DFT results

| compound | space group | system | method | result | experimental value |
|---|---|---|---|---|---|
| N4 Sc2 Zr3 | No. 12 | - | r²SCAN | shear modulus 127 GPa; Young's modulus 312 GPa | - |
| half-Heusler TiPtSn | - | - | r²SCAN | net magnetic moment 0.00 μB/atom | - |
| Tm4NiAl | F-43m | (511) surface, no spin | r²SCAN | surface energy 1.34 J/m2 | - |
| ceria (CeO2) | Fm-3m | - | r2SCAN+U | share of the heat-carrying phonons' scattering that is by four-phonon collisions at 300 K by the Boltzmann equation in r2SCAN+U 4.7 %; rise in the lattice thermal conductivity in r2SCAN+U at 300 K with one isotope of each element 0.2 % | - |
| Pb2Lu2O7 | Fd-3m | - | a fit to the RPA's screening (on r2SCAN's bands) | inverse range of the screening 1.39 Å⁻¹ | - |
| Fe4 Ge4 Zr3 | No. 71 | - | r²SCAN | volume 15.7 Å³/atom | - |
| Cu2ZnSiTe2Se2 | C2 | - | HSE06 | highest vibration at Γ, without the longitudinal shift, in HSE06 398 cm⁻¹; strength of the strongest infrared line in HSE06 282 km/mol per formula unit; strength per volume of all the infrared lines in HSE06 6.82 km/mol per Å³; share of the strongest infrared line in the strength of all, in HSE06 21 % | - |
| As4 Mg1 Sn2 Zn1 | No. 82 | - | r2SCAN+rVV10 | calculated band gap 0.63 eV | - |
| Ba4 Ga2 O7 | No. 14 | - | MPB, on r2SCAN with the gap of HSE06 | shortest wavelength at which a waveguide's dispersion is anomalous 634 nm | - |
| Na2 O8 Si3 Zn1 | No. 4 | - | HSE06 | formation energy -2.55 eV/atom | - |
| Ni2SbTe | P-6m2 | - | r²SCAN | volume 17.7 Å³/atom | - |
| Ba4Nb2O9 | P-6 | temperature: 300 | r²SCAN | lattice thermal conductivity along c at 300 K by the Boltzmann equation in r2SCAN 1.31 W/(m K) | - |
| Ge1 Pt1 Zn1 | No. 62 | - | r²SCAN | bulk modulus 95 GPa | - |
| melilite-type Y2Be2GeO7 | - | - | DD-RSH-CAM with spin-orbit coupling | calculated excess of the least direct gap over the band gap by DD-RSH-CAM 0.00 eV | - |
| double perovskite Ca3WO6 | - | - | G₀W₀@r2SCAN | electrons' onset of fast impact ionisation by G0W0 9.75 eV; calculated band gap by G0W0, as the ionisation rates use it 5.37 eV; holes' onset of fast impact ionisation by G0W0 16.2 eV; lifetime of electrons 15 eV above the conduction bottom by G0W0 1.21 fs | band gap = 3.6 eV (powder, diffuse reflectance) |
| VW | Pm-3m | - | r²SCAN | volume 14.4 Å³/atom | - |